According to HSE06, the Ge<sub>Te</sub> defect in wurtzite ZnTe (1 out of 18) has a theoretical widest gap near the Fermi level of 1.819 eV and a theoretical gap between filled and empty levels of 0.000 eV. Experimentally, ZnTe (P63mc) has a band gap of 2.3 eV (nanostructure, micro-photoluminescence of single nanowires at room temperature).
At the EV93 level, a two-dimensional (2D) nanosheet of rhombohedral TiP<sub>2</sub>S<sub>6</sub> [R3, No. 146] (layer number N = 1) shows a hole mass (harmonic mean over directions) of 1.113 m_e.
At the PET-OMat-S (machine-learned potential) level, monoclinic Pb<sub>3</sub>SnSSe<sub>3</sub> [Cm, No. 8] (remark: without LO-TO splitting) shows a highest zone-center phonon of 172 cm-1.
According to r2SCAN+D3(BJ), monoclinic rubidium beryllium fluoride RbBe<sub>2</sub>F<sub>5</sub> [C2, No. 5] has a mean electronic relative permittivity of 1.865 and a long-wavelength refractive index (mean over directions) of 1.366. As measured, RbBe2F5 (phase not stated) has a refractive index of 1.332 (mean index).